Calculated properties

ordered W0.5Mo0.5N (Pmm2) was studied in PBE, where its d_max from N to its first coordination shell equals 2.236 Å.

Within PBE, a nanosheet of In3ScBi2Sb2Te12 (remark: doubtful) is found to have an EA of 5.03 eV.

Within WC, L12 TiAl3 (Pm-3m) is found to have a softest optical mode frequency at q = 0 (negative if unstable) of 261.6 cm-1.

Within PBE, chalcopyrite InCuSe2 (ε_[001] = -1%, uniaxial) (remark: without LO-TO splitting) is found to have a highest phonon wavenumber at q = 0 (without LO–TO splitting) of 197 cm-1. Experimentally, unstrained InCuSe2 (I-42d) has a highest zone-centre phonon of 212 cm⁻¹ (unpolarised far-infrared reflectivity).

Within PBE, the Ni-Au compound NiAu (P-6m2) is found to have an atomic volume of 14.9 Å3/atom.

Within LDA, ReTe2 (P63/mmc) is found to have a ΔHf of 0.18 eV per atom.

the praseodymium oxide Pr2O3 (P-3m1) (ε_[1-100] = -1.5%, uniaxial) was studied in PBEsol, where its avg. transverse strain εT equals 0.650 %.

Within GFN1-xTB (tight binding), Si5C3Ge2 (Cm) (ε_[001] = +2.4%, uniaxial) (remark: doubtful: this method may have relaxed the cell to another structure than the given one) is found to have a N(E) within ~0.2 eV of EF of 0.257 states/eV per atom, a strain energy of 3.670 meV atom⁻¹ and a uniaxial normal stress (compression negative) of 3.371 GPa.

A sheet of WSe2 was studied in PBEsol, where its directional harmonic mean hole mass ⟨1/mh*⟩⁻¹ equals 0.442 m₀.

Within PBEsol, NaHP2O6 (R32) is found to have an atomic volume of 7.3 Å3/atom.

the Hf-Mo-Mn-Al compound Hf2MoMnAl2 (Amm2) ((010) biaxial strain, ε = +2%) was studied in PBE, where its N(E) within ~0.4 eV of EF equals 0.849 states/eV per atom, its spin polarization around the Fermi energy equals -3.46 %, its maximum site-projected spin moment equals 2.601 μB, its strain energy equals 10.71 meV atom⁻¹ and its mean biaxial stress (tension positive) equals 5.027 GPa.

Within PET-OMat-S (machine-learned potential), CuTiN2 (P63/mmc) is found to have a softest optical mode frequency at q = 0 (negative if unstable) of -190.0 cm-1.

the potassium silver vanadium selenide K2AgVSe4 (Fddd) ((001) biaxial strain, ε = -3%) was studied in PBE, where its theoretical lowest direct bandgap equals 1.030 eV.

Within HSE06, LiK2SbI6 (Fm-3m) is found to have a theoretical lowest direct bandgap of 2.757 eV.

the Ru-Pt-Ni-Al compound Ru4Pt2NiAl7 (P4mm) (+2.4% strain along the [110] axis, no transverse cell relaxation) was studied in r²SCAN, where its N(E) within ~0.4 eV of EF equals 0.428 states/eV per atom, its strain energy equals 8.312 meV atom⁻¹ and its uniaxial normal stress (compression negative) equals 8.202 GPa.

the potassium zinc telluride K6ZnTe4 (P6_3mc) ((0001) biaxial strain, ε = -1%) was studied in PBE, where its directional harmonic mean hole mass ⟨1/mh*⟩⁻¹ equals 0.841 m₀, its strain energy equals 0.796 meV atom⁻¹ and its mean biaxial stress (tension positive) equals -0.301 GPa.